Calculated properties

- tetragonal InSc2N3 in No. 119: DFT-PBEsol calculated minimum direct band gap 1.863 eV
- Ca2CdO3 in P-3m1: QSGW calculated minimum direct band gap 5.394 eV
- orthorhombic BaCaBi2O4I2 in No. 38, (001)-plane biaxial strain: +2%: HSEsol calculated minimum direct band gap 3.975 eV
- trigonal Be2CdZn3Te6 in No. 156: DFT-HSE06 calculated minimum direct band gap 2.201 eV
- trigonal MgBeZnSe3 in No. 156, +1.2% [1-100]/[0001] shear strain: DFT-PBEsol calculated minimum direct band gap 2.051 eV
- orthorhombic CsRbS2 in No. 44: DFT-HSE06 calculated minimum direct band gap 3.003 eV
- trigonal AuAgCl6 in No. 149, +3.38% [0001]/[1-100] shear strain: DFT-HSE06 calculated minimum direct band gap 0.924 eV
- Sb2AsS2 in C2/m, at 2 GPa: r²SCAN+D3(BJ) calculated minimum direct band gap 0.416 eV
- monoclinic LaSc5O9 in No. 8: DFT-HSE06 calculated minimum direct band gap 4.976 eV
- rhombohedral Al5As2P3 in No. 160: B1WC calculated minimum direct band gap 3.118 eV
- orthorhombic AlInGa2As3Sb in No. 38, under biaxial strain of +4.5% in the (001) plane, other dimensions fixed: r²SCAN+SOC (remark: doubtful: the gap is so narrow that the bands may be crossed or inverted) calculated minimum direct band gap 0.049 eV
- monoclinic Mg2Sc2MoWO8 in No. 12, +0.75% [010] uniaxial strain: DFT-r2SCAN (remark: not the ground state) calculated minimum direct band gap 0.885 eV
- tetragonal Cu2AlBS4 in No. 82: HISS calculated minimum direct band gap 3.492 eV
- ZnO in F-43m, +2.4% uniaxial strain along [001], other dimensions held: DFT-HSE06 calculated minimum direct band gap 2.305 eV, E(ε) − E(0) 3.700 meV per atom, uniaxial stress (+ tensile, − compressive) 4.114 GPa; vs lab value: unstrained ZnO (zinc blende, F-43m): band gap = 3.27 eV
- α-SnS in Pnma, -1.2% biaxial strain in the (010) plane: WC calculated minimum direct band gap 1.037 eV; vs lab value: unstrained SnS (orthorhombic puckered-layer (Pmcn), Pnma): smallest direct gap = 1.28 eV (300 K, polarized reflection/transmission)
- trigonal Na2PdC2 in No. 164, uniaxial ε_[0001] = -3.6%, ε_⊥ = 0: HSE12s calculated minimum direct band gap 1.570 eV; vs lab value: unstrained Na2PdC2 (P-3m1): smallest direct gap = 2.09 eV (powder, diffuse reflectance)
- rhombohedral Cd2SSe in No. 160, (0001)-plane biaxial strain: +1.5%: DFT-HSE06 calculated minimum direct band gap 1.650 eV
- rock-salt magnesium oxide: PBE0 calculated minimum direct band gap 7.245 eV; vs lab value: band gap = 7.7 eV (rock salt)
- rhombohedral Y2Sc2AlN5 in No. 160, +1% [1-100] uniaxial strain: rev-vdW-DF2 calculated minimum direct band gap 0.974 eV
- hexagonal Mg2ZnO3 in No. 187, (0001)-plane biaxial strain: -1%: GW (G0W0 from r²SCAN) calculated minimum direct band gap 4.670 eV
- CdCN2 in R-3m, +4.5% shear strain between [0001] and [11-20]: rev-vdW-DF2 calculated minimum direct band gap 2.295 eV
- rhombohedral Mg3Zn2S5 in No. 160: r²SCAN+D3(BJ)-ATM calculated minimum direct band gap 3.056 eV
- monoclinic Cu2HgGeSSe3 in No. 8, pressurized to 2 GPa: r²SCAN0 calculated minimum direct band gap 1.653 eV
- rhombohedral Ga2Al5P4Sb3 in No. 160: DFT-HSE06 calculated minimum direct band gap 0.514 eV, directionally averaged hole effective mass (harmonic mean) 0.235 m0